We ran RPBE on the (010) face of MgZn₃O₄ (Cm) (film 4.9 angstroms in thickness) and found that its theoretical smallest direct gap is 2.211 eV. Measurements on MgZn3O4 (alloy, P63mc) find a band gap of 3.83 eV (film, optical absorption). When Mg₂SSe (P3m1) is calculated with HSE06@PBE, the theoretical smallest direct gap is 3.677 eV. When the (112̄0) face of GeSnSTe (R3m) (film 6.3 angstroms in thickness) is calculated with HSE06@PBE, the theoretical smallest direct gap is 1.377 eV. When the (100) surface of Ge2Si (C2/m) (11.9 Å film, hydrogen-capped) is calculated with r²SCAN, the theoretical smallest direct gap is 1.218 eV.